DFT results

With LAK, we obtain for L10 PtFe (remark: not the ground state) a density of states within about 0.4 eV of the Fermi energy of 0.742 states/eV per atom and a largest local spin magnetic moment μ_spin of 3.473 μB. In experiments on it, the ordered moment is 2.8 μB (for Fe, by neutron diffraction, on a bulk sample).
Calculations on Ni3PtAu2Cu9 [Cm] with HISS yield a density of states within about 0.4 eV of the Fermi energy of 0.227 states/eV per atom, a near-EF spin polarization of -3.13 % and a largest local spin magnetic moment μ_spin of 0.979 μB.
With PBEsol, we obtain for Au6 Ga1 Zn1 [#47] a density of states within about 0.4 eV of the Fermi energy of 0.285 states/eV per atom and an E − E(Fmmm ordering) of 0.543 meV per atom.
With rev-vdW-DF2, we obtain for Re4Se5Te3 [P3m1] (remark: doubtful: it relaxed to a cell whose proportions differ from the given one's by over 8%) a density of states within about 0.4 eV of the Fermi energy of 0.851 states/eV per atom.
Calculations on S5 Se3 Sn2 V2 [#6] with r2SCAN+D3(BJ) yield a density of states within about 0.4 eV of the Fermi energy of 0.441 states/eV per atom, a near-EF spin polarization of 61.33 % and a largest local spin magnetic moment μ_spin of 1.255 μB.
Calculations on Co1 La4 Rh5 Sn4 [#6] with BEEF-vdW (remark: doubtful: the average over energy may be far from the value at the Fermi level itself, and can even change the other way) yield a density of states within about 0.4 eV of the Fermi energy of 0.684 states/eV per atom.
Calculations on Ge1 La4 P1 Te2 [#74] (Imma order with 46% unlike pairs) with r²SCAN yield a density of states within about 0.4 eV of the Fermi energy of 0.329 states/eV per atom and an E − E(P2/m ordering) of 2.292 meV per atom.
Calculations on InGaAlTe4 [P-421m] (P-4 order with 33% unlike pairs) with HSE06 yield a density of states within about 0.4 eV of the Fermi energy of 0.229 states/eV per atom.
With r²SCAN, we obtain for Re1 S6 Se2 Ta3 [#44] (+1.5% biaxial strain in the (010) plane) a density of states within about 0.4 eV of the Fermi energy of 0.357 states/eV per atom.
With r²SCAN, we obtain for Ba1 O9 Sb7 [#123] a density of states within about 0.4 eV of the Fermi energy of 0.139 states/eV per atom.
With PBEsol, we obtain for O1 Pb1 Se2 Sr1 [#62] a density of states within about 0.4 eV of the Fermi energy of 0.266 states/eV per atom.
Calculations on S1 Te3 V1 W1 [#156] (spins alternating (0001) planes) with MGGAC yield a density of states within about 0.4 eV of the Fermi energy of 0.217 states/eV per atom and a largest local spin magnetic moment μ_spin of 1.236 μB.
With TM, we obtain for C4 Cr1 Mo2 W1 [#25] (Pmm2 order with 44% unlike pairs) a density of states within about 0.4 eV of the Fermi energy of 0.251 states/eV per atom.
With HSE06, we obtain for Pt1 Si1 [#62] (on the lattice of PuSi) a density of states within about 0.4 eV of the Fermi energy of 0.389 states/eV per atom.
With TASK, we obtain for As2 Ge1 Te4 [#160] (R3m order with 30% unlike pairs) a density of states within about 0.4 eV of the Fermi energy of 0.104 states/eV per atom.
With r²SCAN, we obtain for NiGa2P3 [Cm] a density of states within about 0.4 eV of the Fermi energy of 0.488 states/eV per atom.
With HSE06, we obtain for C3 Ge5 Si7 Zr1 [#160] a density of states within about 0.4 eV of the Fermi energy of 0.114 states/eV per atom.
Calculations on Ca2 P3 Pt7 Sc1 [#119] with vdW-DF-cx yield a density of states within about 0.4 eV of the Fermi energy of 0.305 states/eV per atom.
Calculations on Al1 Co4 Mn3 [#63] with PBEsol yield a density of states within about 0.4 eV of the Fermi energy of 0.668 states/eV per atom, a near-EF spin polarization of 71.32 %, a largest local spin magnetic moment μ_spin of 2.721 μB and an E − E(I4/mmm ordering) of -1.183 meV per atom.
With r2SCAN-L, we obtain for Se6 Si5 [#12] a density of states within about 0.4 eV of the Fermi energy of 0.347 states/eV per atom.
Calculations on Hf3 Nb1 Se8 [#187] with r²SCAN yield a density of states within about 0.4 eV of the Fermi energy of 0.333 states/eV per atom.
Calculations on HfZnPd6 [P4/mmm] with HSE06 (remark: doubtful: the average over energy may be far from the value at the Fermi level itself, and can even change the other way) yield a density of states within about 0.4 eV of the Fermi energy of 0.444 states/eV per atom.
With revTPSS, we obtain for Au2 Mn1 Pt9 [#123] a density of states within about 0.4 eV of the Fermi energy of 0.916 states/eV per atom, a near-EF spin polarization of 5.28 % and a largest local spin magnetic moment μ_spin of 3.816 μB.
With r²SCAN, we obtain for MgHf2Ni4Al [P-31m] a density of states within about 0.4 eV of the Fermi energy of 0.601 states/eV per atom and an E − E(P-3m1 ordering) of -1.457 meV per atom.
With r2SCAN+D3(BJ), we obtain for Nb1 S1 Se7 W3 [#156] a density of states within about 0.4 eV of the Fermi energy of 0.220 states/eV per atom.
With r2SCAN+rVV10, we obtain for Fe2Co2Pd4As3P [Fmm2] (+3.6% shear strain between [010] and [001]) a density of states within about 0.4 eV of the Fermi energy of 0.736 states/eV per atom, a strain-induced change in total energy of 1.532 meV per atom and a shear stress σs of 1.058 GPa.
Calculations on Pt4 Se8 Te2 Zr1 [#156] (on the lattice of VPt4Se8Te2) with LDA yield a density of states within about 0.4 eV of the Fermi energy of 0.329 states/eV per atom.
With PBEsol, we obtain for Pd2CuSn [Pmmm] a density of states within about 0.4 eV of the Fermi energy of 0.456 states/eV per atom.
With r²SCAN, we obtain for WTaCo8Al2 [P3m1] a density of states within about 0.4 eV of the Fermi energy of 0.962 states/eV per atom, a near-EF spin polarization of -41.25 % and a largest local spin magnetic moment μ_spin of 1.756 μB.
Calculations on S8 Se2 Sn4 V1 [#156] with LDA yield a density of states within about 0.4 eV of the Fermi energy of 0.217 states/eV per atom, a near-EF spin polarization of 66.77 % and a largest local spin magnetic moment μ_spin of 1.119 μB.
With AM05, we obtain for Al1 Cu4 Ga2 In1 Pd4 Zr4 [#121] a density of states within about 0.4 eV of the Fermi energy of 0.418 states/eV per atom.
Calculations on Au3 Ta1 [#59] with LDA yield a density of states within about 0.4 eV of the Fermi energy of 0.398 states/eV per atom.